DFT results

| formula | space group | system | theory | remark | result | experiment |
|---|---|---|---|---|---|---|
| HfTiO4 | P2/c | Bi substituting for Ti, 25% Bi | PBE0 | doubtful | calculated max. energy gap near EF 1.675 eV | HfTiO4 (orthorhombic, Pbcn): optical gap 3.42 eV (nanostructure, nanocrystalline sputtered film, allowed indirect transition, optical transmission) |
| Ge2N8Si3Zr | Pm | - | LDA | - | calculated max. energy gap near EF 2.437 eV; calculated HOMO-LUMO gap 2.437 eV | - |
| Br2F8KNa | I422 | - | HSE06@PBE | - | calculated max. energy gap near EF 4.734 eV; calculated HOMO-LUMO gap 4.734 eV | - |
| HfO4Si | P2_1 | B substituting for Si (BSi) (site 1 of 2), 1 in 4 | r2SCAN | - | calculated max. energy gap near EF 4.203 eV; calculated HOMO-LUMO gap 0.596 eV | undoped HfO4Si (amorphous): band gap 6.0 eV |
| GeSi3 | Imm2 | - | r2SCAN | - | calculated max. energy gap near EF 0.475 eV; calculated HOMO-LUMO gap 0.475 eV | - |
| AlGaIn5N7 | R3m | - | PBE0+D4 | - | calculated max. energy gap near EF 1.570 eV; calculated HOMO-LUMO gap 1.570 eV | - |
| stishovite (SiO2) | P42/mnm | neutral O vacancy, 24-atom cell | PBE0@PBE | - | calculated max. energy gap near EF 5.657 eV; calculated HOMO-LUMO gap 5.657 eV | undoped SiO2 (P42/mnm): optical gap 8.75 eV (single crystal, 290 K, optical absorption threshold) |
| AlAsGa3P3 | P3m1 | neutral Ga vacancy (VGa) (next to 3 As and 1 P), 32-atom cell | HSE06 | - | calculated max. energy gap near EF 1.365 eV; calculated HOMO-LUMO gap 0.000 eV | - |
| SnSi4C5 | P3m1 | Ga substituting for Si (site 3 of 4), 1 in 12 | PBE | - | calculated max. energy gap near EF 1.318 eV; calculated HOMO-LUMO gap 0.000 eV | - |
| GeSi3O8 | Cmmm | Al substituting for Si (site 2 of 2), 1 in 6 | PBE | - | calculated max. energy gap near EF 3.936 eV; calculated HOMO-LUMO gap 0.000 eV | - |
| CdPSe3 | R-3 | - | HSE06 | - | calculated max. energy gap near EF 2.166 eV; calculated HOMO-LUMO gap 2.166 eV | band gap 2.29 eV |
| defect chalcopyrite Ga2S4Zn | - | - | PBEsol | - | calculated max. energy gap near EF 2.364 eV; calculated HOMO-LUMO gap 2.364 eV | - |
| 4H-CSi | - | - | SCAN | - | calculated max. energy gap near EF 2.588 eV; calculated HOMO-LUMO gap 2.588 eV | band gap 3.2 eV (4H, 300 K) |
| rutile O2Ti | P4_2/mnm | under +1.2% of biaxial strain in the (001) plane | PBEsol | - | calculated max. energy gap near EF 1.855 eV; calculated HOMO-LUMO gap 1.855 eV | unstrained O2Ti (rutile, P42/mnm): band gap 3.0 eV |
| CaO4S | F-43m | neutral O vacancy (VO), 24-atom cell | PBE | - | calculated max. energy gap near EF 4.209 eV; calculated HOMO-LUMO gap 4.209 eV | - |
| BiIS | Pnma | neutral S vacancy (VS), 24-atom cell | r2SCAN | - | calculated max. energy gap near EF 1.847 eV; calculated HOMO-LUMO gap 1.847 eV | undoped BiIS (Pnma): band gap 1.63 eV (band-edge photoluminescence peak at room temperature) |